[GFN1-xTB (tight binding)] cubic NiCu7 [Fm-3m], -2.4% (001) biaxial strain, out-of-plane dimension fixed: total energy per atom referenced to zero strain = 7.618 meV/atom, mean in-plane normal stress in the tension-positive convention = -4.168 GPa
[DFT-PBE] orthorhombic ZrAg2BaTe4 [Cmm2], +3% axial strain in the [100] direction (remark: without LO-TO splitting): maximum zone-center phonon frequency (no LO-TO splitting) = 227 cm^-1
[DFT-PBE] cubic Ti [Fm-3m]: electronic density of states near the Fermi level (within about 0.2 eV) = 1.720 states/eV per atom, ⟨v_F⟩ = 3.376 10⁵ m/s
[PBE+D3(BJ)] trigonal SnSSe [P-3m1], constrained to the MoSSe lattice: mean nearest-neighbour distance = 2.581 Å, average nearest-neighbor distance at the 6-coordinate Sn site = 2.757 Å
[r²SCAN+rVV10] rhombohedral FeLaO3 [R-3c]: electronic density of states near the Fermi level (within about 0.2 eV) = 0.330 states/eV per atom, spin polarisation of the electronic states near the Fermi level = -41.57 %, highest spin moment of any atom = 3.548 Bohr magnetons [measured: FeLaO3 (Pnma): ordered moment 4 μB (for Fe, 290 K, neutron powder diffraction)]
[DFT-HSE06] monoclinic NiPS3 [C2/m] (remark: not the ground state): magnetic moment per atom = 0.40 Bohr magnetons per atom
[DFT-PBEsol] tetragonal IrLaSi3 [I4mm]: cell volume per atom = 17.8 Å³/atom [measured: volume 17.99 Å³/atom (diffraction)]
[CHGNet 0.3.0 (machine-learned potential)] monoclinic WHfLi2O6 [C2], +1.6% axial strain along [001] at fixed cross-section: total energy per atom referenced to zero strain = 0.779 meV/atom, uniaxial tensile stress (negative in compression) = 1.154 GPa
[SevenNet-l3i5 (machine-learned potential)] rhombohedral GeSi7C8 [R3m]: ΔH_f = -0.18 eV/atom
[GW (G₀W₀@PBE)] Cd2TeS [P-4m2]: calculated min. direct gap = 0.976 eV
[vdW-DF-C09] hexagonal MoWO4 [P-6m2]: calculated energy band gap = 0.51 eV
[DFT-r2SCAN] trigonal Bi2Au3 [P-3m1]: electronic density of states near the Fermi level (within about 0.2 eV) = 0.482 states/eV per atom